{"formula": "TiIrO₄", "sg": "Cmmm", "case": "(010) surface plane, thickness t = 9.7 Å", "xc": "DFT (PBEsol)", "surface energy [J/m²]": 1.0}
{"formula": "PdAu", "sg": "R-3m", "case": "neutral Pd vacancy, 32-atom cell, Au-rich", "xc": "DFT (PBEsol)", "defect formation energy [eV]": 1.3}
{"formula": "rutile-type SiO₂", "case": "(110) surface plane, thickness t = 8.9 Å", "xc": "PBE+D3(BJ)", "ionization potential [eV]": 7.9, "experiment": "SiO2 (amorphous): ionisation energy 9.4 eV"}
{"formula": "PtPd₅Si₃", "sg": "Amm2", "case": "(010) surface plane, thickness t = 22.4 Å", "xc": "DFT (PBE)", "work function [eV]": 4.7}
{"formula": "InGa2Al2AsP4", "sg": "Cm", "xc": "WC", "remark": "doubtful: it includes the strain energy of another functional's geometry", "energy of formation [eV per atom]": -0.4}
{"formula": "cubic ZrN", "xc": "SCAN", "remark": "doubtful: it includes the strain energy of another functional's geometry", "energy of formation [eV per atom]": -2.0, "experiment": "formation enthalpy -365.3 kJ/mol (298 K, NIST-JANAF thermochemical tables)"}
{"formula": "Zn", "sg": "Fm-3m", "case": "Bi substituting for Zn, 1 in 27", "xc": "DFT (PBEsol)", "substitution energy [eV]": 1.3}
{"formula": "RuNiAl₂", "case": "(110)-cut slab, t ≈ 10 Å, outermost Al atoms replaced with Cu", "xc": "DFT (PBEsol)", "density of states within about 0.2 eV of the Fermi level [states/eV per atom]": 0.790, "spin polarisation near the Fermi level [%]": -3.56, "largest spin moment on one atom [μB]": 0.122}
{"formula": "MgZn₂O₃", "sg": "P3m1", "case": "neutral vacant Mg site (Va_Mg) (site 2 of 2), 36-atom host supercell", "xc": "DFT (PBEsol)", "mean outward shift of the defect site's first shell of neighbours [Å]": 0.221, "largest shift of a host atom [Å]": 0.252}
{"formula": "YSc₄N₅", "sg": "C2/m", "case": "(110) surface plane, thickness t = 9.1 Å", "xc": "DFT (PBE)", "remark": "doubtful: it includes the strain energy of another functional's geometry", "surface energy [J/m²]": 2.4}
{"formula": "ZnSe", "case": "(110) surface plane, thickness t = 8.0 Å", "xc": "DFT (PBEsol)", "electron affinity [eV]": 3.8, "experiment": "electron affinity 4.12 eV ((110) face, photoemission ionisation energy minus band gap)"}
{"formula": "FeNiSi4", "sg": "R-3m", "case": "(11-20) surface, 7.6 Å film", "xc": "DFT (PBEsol)", "remark": "doubtful", "work function [eV]": 4.9}
{"formula": "ordered Cs₀.₅K₀.₅Br", "sg": "P3̄m1", "xc": "HSE06@PBE", "calculated band gap [eV]": 5.5}
{"formula": "HgZnSTe", "sg": "P3m1", "xc": "DFT (PBE)", "calculated gap between filled and empty levels [eV]": 0.000}
{"formula": "Ge₂SbGaTe₅", "sg": "P3m1", "case": "neutral Ge-on-Ga antisite (Ge_Ga), 36-atom host supercell", "xc": "rev-vdW-DF2", "mean outward shift of the defect site's first shell of neighbours [Å]": 0.038, "largest shift of a host atom [Å]": 0.054}
{"formula": "Ti₂ReB₂", "sg": "P4/mbm", "case": "substitutional Pb on the Re site (Pb_Re), substitution level 1/6", "xc": "r2SCAN+rVV10", "density of states within about 0.4 eV of the Fermi level [states/eV per atom]": 0.278}
{"formula": "GeSi4C", "sg": "Imm2", "case": "(010) surface, 3.7 Å film", "xc": "revPBE", "density of states within about 0.2 eV of the Fermi level [states/eV per atom]": 0.372}
{"formula": "Pb₄SnSe₅", "sg": "R3̄m", "case": "(010) surface plane, thickness t = 8.6 Å", "xc": "DFT (PBE)", "electron affinity [eV]": 3.7}
{"formula": "ordered Mg₀.₅Zn₀.₅S₀.₂₅Te₀.₇₅", "sg": "Cm", "xc": "PET-OMAD-S (machine-learned potential)", "volume [Å³ per atom]": 28}
{"formula": "Co3Pd2", "sg": "I4/mmm", "xc": "DFT (PBEsol)", "calculated band gap [eV]": 0.0}
{"formula": "Ge2PBr", "case": "I substituting for Br in a sheet, 1 in 8", "xc": "r2SCAN meta-GGA", "remark": "doubtful", "electron affinity [eV]": 4.2}
{"formula": "TiMoWSnS₈", "sg": "P1̄", "xc": "PET-MAD-S 1.6 (machine-learned potential)", "energy of formation [eV per atom]": -0.8}
{"formula": "SrGa₄", "sg": "I4/mmm", "case": "(100) surface plane, thickness t = 6.6 Å", "xc": "PBE+D3(BJ)", "work function [eV]": 3.9}
{"formula": "ordered Mo₀.₅W₀.₅S₂", "sg": "C2/m", "case": "atomically thin sheet, 2 ML", "xc": "PBE+D3(BJ)", "cleavage energy [J/m²]": 0.6}
{"formula": "GeSi4C5", "sg": "I-4", "case": "Sb substituting for Ge, 1 in 4", "xc": "DFT (PBEsol)", "lattice constant a [Å]": 6.985, "lattice constant c [Å]": 4.443, "change in volume per atom [%]": 1.196}
{"formula": "OsRu3B8", "sg": "Amm2", "case": "Mn substituting for Ru (site 2 of 2), 1 in 9", "xc": "r2SCAN meta-GGA", "density of states within about 0.4 eV of the Fermi level [states/eV per atom]": 0.202}
{"formula": "ZrO₂", "case": "(100)-cut slab, around 7 Å in thickness", "xc": "HSE06@PBE", "calculated smallest direct gap [eV]": 5.581}
{"formula": "InBP₂", "sg": "R3m", "xc": "LAK", "density of states within about 0.4 eV of the Fermi level [states/eV per atom]": 0.023}
{"formula": "Si₇Ge₆Sn", "sg": "Cm", "case": "neutral vacant Si site (Va_Si) (site 7 of 7), pure-element reservoirs, 42-atom supercell", "xc": "r2SCAN meta-GGA", "remark": "doubtful: it includes the strain energy of another functional's geometry", "defect formation energy [eV]": 3.2}
{"formula": "Pt2Si", "sg": "I4/mmm", "xc": "DFT (PBE)", "energy of formation [eV per atom]": -0.7, "experiment": "formation enthalpy -213 kJ/mol (298 K)"}
{"formula": "SnGeSTe", "sg": "R3m", "case": "(11-20) surface, 4.2 Å film", "xc": "HSE06@PBE", "ionization potential [eV]": 5.2}
{"formula": "ordered SrAl₀.₇₅Ga₀.₂₅SiH", "sg": "P3m1", "xc": "PET-OMat-S (machine-learned potential)", "bulk modulus [GPa]": 51}